First-principles data

Compound  Symmetry  Case  Theory  Remark  Result  lab value
scheelite HfGeO$_{4}$  -  -  rev-vdW-DF2  -  formation energy -2.75 eV per atom  -
rock-salt AgBr  Fm-3m  -  rVV10  -  volume 24.9 Å³ per atom  volume 24.07 Å³/atom (diffraction)
LuN  Fm$\bar{3}$m, no. 225  -  PBE+D3  -  formation energy -1.91 eV per atom  formation enthalpy -72.2 kcal/mol (NaCl type)
Gd3Ga5O12  Ia-3d  -  BLYP  -  formation energy -2.55 eV per atom  -
tetragonal TlInSe2  I4/mcm  -  r2SCANh, Reuss's bound, as under hydrostatic pressure  -  bulk modulus 28 GPa  -
orthorhombic YFeO3  Pnma  -  PBE+D3  -  calculated least direct gap 0.54 eV  band gap 2.6 eV (n-type)
alpha′-NaV$_{2}$O$_{5}$  -  -  BLYP  -  volume 13.5 Å³ per atom  volume 12.12 Å³/atom (diffraction)
tetragonal Ru$_{2}$Ge$_{3}$  -  -  revPBE  -  formation energy -0.32 eV per atom  -
Ba$_{6}$SbB$_{3}$S$_{12}$  P2$_{1}$/c, no. 14  -  revPBE+D3  -  volume 24.8 Å³ per atom  volume 25.59 Å³/atom (293 K, diffraction)
NaYbP$_{2}$S$_{6}$  P$\bar{1}$, no. 2  -  DFT-PBE  -  volume 23.5 Å³ per atom  -
NbSe$_{3}$  P2$_{1}$/m, no. 11  -  HSEsol, Reuss's bound, as under hydrostatic pressure  -  bulk modulus 26 GPa  -
β-Nb$_{3}$Br$_{8}$  -  -  r2SCAN+rVV10  in its own antiferromagnetic order  net magnetic moment 0.00 μB per atom  -
TmPt$_{3}$  Pm$\bar{3}$m, no. 221  -  DFT-HSE06  -  volume 16.6 Å³ per atom  volume 16.48 Å³/atom (diffraction)
rock-salt NdN  -  based on the r2SCAN crystal structure  DFT-HSE06  4f levels left out  calculated band gap 0.58 eV  -
orthorhombic LaGaO3  Pnma  -  revTPSS  -  isotropic shear modulus 82.0 GPa; isotropic Young's modulus 212 GPa; isotropic Poisson's ratio 0.295; elastic constant C11 270 GPa; elastic constant C12 99.2 GPa; elastic constant C13 117 GPa  -
Ni$_{2}$Mo$_{3}$O$_{8}$  P6$_{3}$mc, no. 186  -  DFT-PBEsol  -  formation energy -1.59 eV per atom  -